DFT results

Q: What does HSE06+D3(BJ) give for Zr3S4Te2 in P3m1 (at 1.5 GPa)?
A: The calculated band gap is 0.00 eV.

Q: What does LAK give for Hf4LaO14Y3 in No. 166?
A: The calculated band gap is 4.42 eV.

Task: estimate the rev-vdW-DF2 result for AgO5Te2 in No. 15 (under biaxial strain of -1.6% in the (001) plane).
Answer: calculated band gap 0.00 eV

Q: What does PBEsol+SOC give for americium(III) oxychloride in No. 129 (under uniaxial strain of +0.75% in the [110] direction) (remark: doubtful)?
A: The calculated band gap is 0.00 eV.

Q: What does r²SCAN give for Na3SSe3V in No. 160 (at the lattice parameters of Ag3VSSe3)?
A: The calculated band gap is 1.67 eV.

Task: estimate the r2SCAN+D3(BJ) result for C28H30O2S2 in No. 2 (pressure: 2 GPa).
Answer: calculated band gap 0.59 eV

Q: What does HSE06 give for Sr3Tl in P4/mmm?
A: The calculated band gap is 0.00 eV.

Q: What does LDA give for O2PbS2SrZn2 in No. 156 (uniaxial strain ∥ [11-20]: +2.4%, transverse dimensions constant)?
A: The calculated band gap is 2.04 eV.

Q: What does HSEsol give for In5MgZr4 in No. 123?
A: The calculated band gap is 0.00 eV.

Task: estimate the PBEsol result for D019 Ni3Sn (under uniaxial strain of +2% in the [11-20] direction).
Answer: calculated band gap 0.00 eV
As measured, unstrained Ni3Sn (P63/mmc) has a band gap of 0 eV (a metal, no gap).

Q: What does HSE06 give for Hf2Mn2Si4VZr in No. 8 (uniaxial strain ∥ [010]: +2.4%, transverse dimensions constant)?
A: The calculated band gap is 0.00 eV.

Q: What does PBEsol give for Ca2LaInS4 in P2/m (-2.4% biaxial strain in the (001) plane)?
A: The calculated band gap is 0.00 eV.

Q: What does LDA give for Al3N4Y in No. 160?
A: The calculated band gap is 2.60 eV.

Q: What does HSE06 give for AuCuIr4Zn6 in No. 12 (Immm-type ordering)?
A: The calculated band gap is 0.00 eV.

Task: estimate the HSE06 result for O9Pb3Ti2Zr in No. 123 (pressure: 6 GPa).
Answer: calculated band gap 2.73 eV

Q: What does HSE06 give for InGaAsSb in Pmmn (on the lattice of InAlAsSb)?
A: The calculated band gap is 0.00 eV.